- RbBiSc2O6 [R-3]: r2SCAN meta-GGA V/N 18.2 Å³ per atom
- Ti2CuCd [P4/nmm]: r2SCAN meta-GGA V/N 16.4 Å³ per atom
- Ba4Ca2Al9 [R3m]: r2SCAN meta-GGA V/N 27.8 Å³ per atom
- KAc4As2Te3 [R-3m]: r2SCAN meta-GGA V/N 37.2 Å³ per atom
- hexagonal BN: r²SCAN+D4 V/N 8.9 Å³ per atom; vs lab value: volume = 9.04 Å³/atom (diffraction)
- Pb9Te10 [R-3m]: r2SCAN meta-GGA V/N 35.0 Å³ per atom
- Mg2Pt2GeSi [P21/m]: DFT-LDA V/N 16.0 Å³ per atom
- Th2Co2Tl [Pmmn]: r²SCAN+rVV10 V/N 21.2 Å³ per atom
- CuTe2I [P21/c]: r²SCAN+rVV10 V/N 31.4 Å³ per atom; vs lab value: volume = 30.99 Å³/atom (diffraction)
- TiWRu2P2 [P21/m]: r2SCAN meta-GGA V/N 13.6 Å³ per atom
- Ba2CuSi [Cmcm]: r2SCAN meta-GGA V/N 28.2 Å³ per atom
- CdCl2-type CdBr2 [R-3m]: r²SCAN+rVV10 V/N 28.8 Å³ per atom